First-principles data

Q: What does vdW-DF-C09 give for SiC (space group R3̄m)?
A: The cell volume per atom is 11 A^3/atom.
When SiC (R3m) is measured, the volume is 10.34 Å³/atom (diffraction).

Q: What does PBEsol give for TiTaRuCo₅ (space group Pmm2) ((100) biaxial strain, ε = -1%)?
A: The cell volume per atom is 12 A^3/atom.

Q: What does MACE-MPA-0 (machine-learned potential) give for Ag₆AlSb (space group Pmm2)?
A: The cell volume per atom is 19 A^3/atom.

Task: estimate the r2SCAN result for NaCl-type InP.
Answer: cell volume per atom 21 A^3/atom
Experiment gives InP (F-43m) a volume of 25.27 Å³/atom (diffraction).

Task: estimate the PET-OMAD-S (machine-learned potential) result for YInAl₂N₄ (space group C2/m).
Answer: cell volume per atom 11 A^3/atom

Q: What does PBE give for HfVO₄ (space group Pc)?
A: The cell volume per atom is 11 A^3/atom.

Task: estimate the PBE result for Mg₃Nd₃Y₇Cr (space group P6₃/mmc).
Answer: cell volume per atom 30 A^3/atom

Q: What does PBEsol give for 4H-BaMnO₃ (remark: not the ground state)?
A: The cell volume per atom is 13 A^3/atom.
Measurements on BaMnO3 (R-3m) find a volume of 12.93 Å³/atom (diffraction).

Q: What does r2SCAN give for Ag₃Zn₃Si₂ (space group Pmm2)?
A: The cell volume per atom is 16 A^3/atom.

Task: estimate the PBEsol result for hexagonal close-packed Ru ((112̄0) biaxial strain, ε = -2.4%).
Answer: cell volume per atom 13 A^3/atom
Experimentally, unstrained Ru (P63/mmc) has a volume of 13.55 Å³/atom (diffraction).

Task: estimate the PET-OMat-S (machine-learned potential) result for D03-ordered Fe₃Al.
Answer: cell volume per atom 12 A^3/atom

Q: What does PBE give for CaZn2Sb2 (space group P-3m1) (at 6 GPa)?
A: The cell volume per atom is 23 A^3/atom.
When CaZn2Sb2 (P-3m1) at ambient pressure is measured, the volume is 25.50 Å³/atom (diffraction).

Task: estimate the MACE-MPA-0+D3(BJ) (machine-learned potential) result for HBr phase III (space group Cmc21) (remark: doubtful: it relaxed to a cell whose proportions differ from the given one's by over 8%).
Answer: cell volume per atom 24 A^3/atom
Measurements on it find a volume of 23.36 Å³/atom (diffraction).

Task: estimate the PET-OMAD-S (machine-learned potential) result for AlW (space group P3m1).
Answer: cell volume per atom 16 A^3/atom

Task: estimate the rev-vdW-DF2 result for GeF2 (space group P212121) (-1% biaxial strain in the (100) plane).
Answer: cell volume per atom 16 A^3/atom
Experiment gives unstrained GeF2 (P212121) a volume of 16.73 Å³/atom (diffraction).

Q: What does PBE+D3(BJ) give for SnPt₂S₆ (space group P3̄m1) ((0001) biaxial strain, ε = -2%)?
A: The cell volume per atom is 19 A^3/atom.